Simulation summary

rhombohedral Sb (R-3m), ε_[11-20] = +0.5%, uniaxial; DFT-PBE; volume 33 Å³ per atom [observed: unstrained Sb (R-3m): volume 30.20 Å³/atom (diffraction)]